{"formula": "Ga6PN2As3", "sg": "P31m", "xc": "DFT-r2SCAN", "V/N [Å³ per atom]": 18}
{"formula": "Ga2AlAs3", "sg": "Imm2", "xc": "PET-OMAD-S (machine-learned potential)", "V/N [Å³ per atom]": 23}
{"formula": "CsPbI2Br perovskite", "sg": "P4/mmm", "experiment": "CsPbI2Br (P21/m): volume 48.16 Å³/atom (295 K, diffraction)", "xc": "DFT-r2SCAN", "V/N [Å³ per atom]": 48}
{"formula": "chalcopyrite-type CuInTe2", "experiment": "volume 29.33 Å³/atom (diffraction)", "xc": "CHGNet 0.3.0 (machine-learned potential)", "V/N [Å³ per atom]": 31}
{"formula": "TiPd2Ag", "sg": "Pmmn", "xc": "MACE-MPA-0 (machine-learned potential)", "V/N [Å³ per atom]": 16}
{"formula": "TiRuGe", "sg": "P4/nmm", "xc": "DFT-PBEsol", "V/N [Å³ per atom]": 16}
{"formula": "TiZrGeSi3", "sg": "C222", "xc": "r²SCAN+D3(BJ)-ATM", "V/N [Å³ per atom]": 16}
{"formula": "Th2AsP", "sg": "P4/mmm", "xc": "DFT-PBEsol", "V/N [Å³ per atom]": 22}
{"formula": "CdGa2O4 spinel", "xc": "DFT-PBE", "V/N [Å³ per atom]": 12}
{"formula": "Co4HfZrSi4", "sg": "C2/m", "xc": "MACE-MPA-0 (machine-learned potential)", "V/N [Å³ per atom]": 14}
{"formula": "2H-TaS2", "sg": "P63/mmc", "experiment": "volume 19.18 Å³/atom (diffraction)", "xc": "PBE+D3(BJ)", "V/N [Å³ per atom]": 18}
{"formula": "YScN2", "sg": "P4/mmm", "xc": "r²SCAN+rVV10", "V/N [Å³ per atom]": 13}